DFT results

[r2SCAN shifted to the HSE06 gap] ordered Hf0.5Zr0.5O2 in P21, #4: long-wavelength refractive index = 2.12, clamped-ion dielectric permittivity ε(∞) = 4.49, index of refraction at 589 nm = 2.16, long-wavelength birefringence = 0.055, refractive-index anisotropy at 589 nm = 0.060, ν_d = 44
[r2SCAN shifted to the HSE06 gap] CaInTaO5 in C2/c, #15: long-wavelength refractive index = 1.90, clamped-ion dielectric permittivity ε(∞) = 3.61, index of refraction at 589 nm = 1.94, long-wavelength birefringence = 0.029, refractive-index anisotropy at 589 nm = 0.032, ν_d = 31
[r2SCAN shifted to the HSE06 gap + SOC] Ba2BiAlTe5 in Cmc21, #36: long-wavelength refractive index = 3.08, clamped-ion dielectric permittivity ε(∞) = 9.50, index of refraction at 589 nm = 3.56, long-wavelength birefringence = 0.164, refractive-index anisotropy at 589 nm = 0.143, direct-transition absorption onset at α = 1 × 10⁴ cm⁻¹ = 1.52 eV
[r2SCAN shifted to the HSE06 gap + SOC] Bi3OBr7 in P3m1, #156: long-wavelength refractive index = 2.41, clamped-ion dielectric permittivity ε(∞) = 5.82, index of refraction at 589 nm = 2.70, long-wavelength birefringence = 0.108, refractive-index anisotropy at 589 nm = 0.174, direct-transition absorption onset at α = 1 × 10⁴ cm⁻¹ = 2.47 eV
[r2SCAN shifted to the HSE06 gap] Cs4IrO5 in I4: long-wavelength refractive index = 1.97, clamped-ion dielectric permittivity ε(∞) = 3.87, index of refraction at 589 nm = 2.09, long-wavelength birefringence = 0.188, refractive-index anisotropy at 589 nm = 0.274, direct-transition absorption onset at α = 1 × 10⁴ cm⁻¹ = 2.48 eV
[r2SCAN shifted to the HSE06 gap] RbLiLa2O4 in Cmcm, #63: long-wavelength refractive index = 1.87, clamped-ion dielectric permittivity ε(∞) = 3.50, index of refraction at 589 nm = 1.90, long-wavelength birefringence = 0.021, refractive-index anisotropy at 589 nm = 0.023, ν_d = 36
[r2SCAN+rVV10 shifted to the HSE06 gap] Cs3LaNp2Te6 in C2/m, #12: long-wavelength refractive index = 2.45, clamped-ion dielectric permittivity ε(∞) = 6.02, index of refraction at 589 nm = 2.97, long-wavelength birefringence = 0.228, refractive-index anisotropy at 589 nm = 0.807, direct-transition absorption onset at α = 1 × 10⁴ cm⁻¹ = 1.97 eV
[r2SCAN shifted to the HSE06 gap] CaUO2(SeO3)2 in P-1: long-wavelength refractive index = 1.86, clamped-ion dielectric permittivity ε(∞) = 3.48, index of refraction at 589 nm = 1.91, long-wavelength birefringence = 0.077, refractive-index anisotropy at 589 nm = 0.089, ν_d = 29
[r2SCAN+U shifted to the HSE06 gap] Mg14FeAlO16 in Pmmm, #47: long-wavelength refractive index = 1.76, clamped-ion dielectric permittivity ε(∞) = 3.11, index of refraction at 589 nm = 1.79, long-wavelength birefringence = 0.008, refractive-index anisotropy at 589 nm = 0.010, direct-transition absorption onset at α = 1 × 10⁴ cm⁻¹ = 4.25 eV
[r2SCAN+U shifted to the HSE06 gap] strontium manganese trioxide (SrMnO3) in Pm-3m, #221: long-wavelength refractive index = 2.63, clamped-ion dielectric permittivity ε(∞) = 6.93, index of refraction at 589 nm = 3.13, direct-transition absorption onset at α = 1 × 10⁴ cm⁻¹ = 2.36 eV, theoretical E_onset − E_g = 0.45 eV, direct-transition absorption onset at α = 10 × 10⁴ cm⁻¹ = 2.41 eV; vs observed: electronic permittivity 7.6 (cubic perovskite, ceramic, 300 K, infrared reflectivity above the phonon frequencies)
[r2SCAN shifted to the HSE06 gap] K3NaSn2O6 in C2/m: long-wavelength refractive index = 1.79, clamped-ion dielectric permittivity ε(∞) = 3.19, index of refraction at 589 nm = 1.82, long-wavelength birefringence = 0.037, refractive-index anisotropy at 589 nm = 0.040, ν_d = 37
[r2SCAN+rVV10 shifted to the HSE06 gap] Cs3RbAu6S5 in P31m, #157: long-wavelength refractive index = 2.19, clamped-ion dielectric permittivity ε(∞) = 4.81, index of refraction at 589 nm = 2.30, long-wavelength birefringence = 0.177, refractive-index anisotropy at 589 nm = 0.212, ν_d = 14